Computed values

compound & symmetry & method & remark & atomic volume [A^3/atom] & experimental value \\
\hline
Lu1 O4 Y1 & Cm, monoclinic & MACE-MPA-0 (machine-learned potential) & - & 12.7 & - \\
Se4 Ti5 & I4/m, tetragonal & PET-OMat-S (machine-learned potential) & - & 18.4 & - \\
CuAg3Cd2Si2Te8 & C2 & HSE06 & - & 30.8 & - \\
Ba4 Ge4 Mg1 Zn3 & Imm2, orthorhombic & r2SCAN & - & 28.5 & - \\
Al1 C2 Ga1 Ta4 & Amm2, orthorhombic & PBEsol & - & 14.1 & - \\
Ag2 Au3 Cu1 I8 & C2, monoclinic & SevenNet-l3i5 (machine-learned potential) & - & 40.0 & - \\
Ca2SnS4 & Pbam & r²SCAN+D3(BJ) & - & 22.4 & - \\
C2 Ge3 Si4 Sn1 & Imm2, orthorhombic & r²SCAN+D3(BJ) & - & 17.1 & - \\
Pt4 S6 Se1 Te1 & Cm, monoclinic & r²SCAN+D3(BJ) & - & 19.7 & - \\
Ag1 Au1 Mg1 Ti1 & F-43m, cubic & EAM (force field) & - & 18.4 & - \\
Mo1 O8 Ti1 V2 & Cmm2, orthorhombic & r²SCAN+rVV10 & - & 10.3 & - \\
Au2 Cr3 Pt3 & Cmmm, orthorhombic & HSE06 & not the ground state & 15.8 & - \\
Cd2 Nb1 O7 Ta1 & Cm, monoclinic & r2SCAN & - & 15.5 & - \\
Ag1 S2 Y1 & P3m1, trigonal & PBEsol & - & 22.3 & - \\
ordered Cs$_{2}$As$_{0.5}$P$_{2.5}$ & Cm, monoclinic & HSE06 & - & 37.4 & - \\
Gd2S3-type Y2O3 & Pnma & r2SCAN & - & 12.8 & Y2O3 (Ia-3): volume = 14.81 Å³/atom (diffraction) \\